DFT results

Mg2SnSiN4 (space group I-4); G0W0+BSE; n_BSE(589 nm): 2.278
C8H6N2O2S4 (space group P-1), at 1 GPa; r2SCAN+D3(BJ) (remark: doubtful: the cell isn't fully relaxed); cell volume per atom: 11.5 Å3/atom; vs measured: C8H6N2O2S4 (P-1) at ambient pressure: volume 12.81 Å³/atom (298 K, diffraction)
CrCu5 (space group Cmmm); LDA; electronic DOS in a window of about ±0.2 eV centered on the Fermi energy: 0.516 states/eV per atom; spin polarisation of the electronic states near the Fermi level: 6.19 %; maximum atom-resolved spin moment: 2.740 Bohr magnetons
magnetite (Fe3O4) (space group Fd-3m), +2% uniaxial strain along [110]; PBEsol; electronic DOS in a window of about ±0.4 eV centered on the Fermi energy: 0.509 states/eV per atom; spin polarisation of the electronic states near the Fermi level: -67.92 %; maximum atom-resolved spin moment: 3.509 Bohr magnetons; energy relative to the unstrained structure: 1.914 meV atom⁻¹; uniaxial stress (tension positive): 3.138 GPa; vs measured: unstrained Fe3O4 (Fd-3m): ordered moment 3.82 μB (for Fe, A site, polarized neutron diffraction)
RbNiO6I (space group P312); PBEsol+U; incompressibility: 59 GPa
HfSc2PdCu2Zn3 (space group Amm2), (001) biaxial strain, ε = -0.75%; r²SCAN; longest center-to-vertex distance in the Sc coordination polyhedron: 3.375 Å; (001) out-of-plane strain: 0.673 %
C8H5ClN4 (space group P-1), at 4.5 GPa; vdW-DF3-opt2 (remark: doubtful: the cell isn't fully relaxed); conduction-band effective mass: 1.10 m_0
CdHgSSe (space group P3m1), (0001) biaxial strain, ε = -0.8%; WC; computed Eg: 0.00 eV